VSe2 (R3m) | HSE06+D3(BJ) | magnetic moment per atom: 0.33 Bohr magnetons per atom
MoAu5 (No. 65) | HSEsol (remark: not the ground state) | magnetic moment per atom: 0.57 Bohr magnetons per atom
Fe2Ni3Pt (No. 123) | PBEsol+SOC | magnetic moment per atom: 1.22 Bohr magnetons per atom
FeIr7 (Fm-3m), at 5 GPa | HSE06 (remark: not the ground state) | magnetic moment per atom: 0.61 Bohr magnetons per atom
MnNbPt2 (P4/mmm) | r2SCAN | magnetic moment per atom: 0.49 Bohr magnetons per atom
CoMnO3 (No. 148) | PBEsol | magnetic moment per atom: 0.00 Bohr magnetons per atom; vs measured: saturation moment per atom 0.144 μB (ilmenite, extrapolated to 0 K and infinite field)
Nb2VAu9 (P-3m1) | PBEsol | magnetic moment per atom: 0.61 Bohr magnetons per atom
CrFeF6 (R-3) | PBEsol+U (remark: not the ground state) | magnetic moment per atom: 1.00 Bohr magnetons per atom
LaMn2Si2 (I4/mmm) | PBEsol | magnetic moment per atom: 0.67 Bohr magnetons per atom; vs measured: saturation moment per atom 0.616 μB (ThCr2Si2 type, powder, 4.2 K, at 20 kOe, Faraday method)
Mn4Co4BiSb3 (P-43m), on the lattice of Mn4Rh4BiSb3 | AM05 | magnetic moment per atom: 1.03 Bohr magnetons per atom
B19 TiAu (Pmma), -3% biaxial strain in the (100) plane | AM05+SOC | magnetic moment per atom: 0.21 Bohr magnetons per atom
gallium ferrite (No. 194) | HSE06 (remark: not the ground state) | magnetic moment per atom: 1.00 Bohr magnetons per atom; vs measured: FeGaO3 (orthorhombic Pc2_1n, Pna21): saturation moment per atom 0.09 μB (ceramic, 5 K, vibrating sample magnetometry)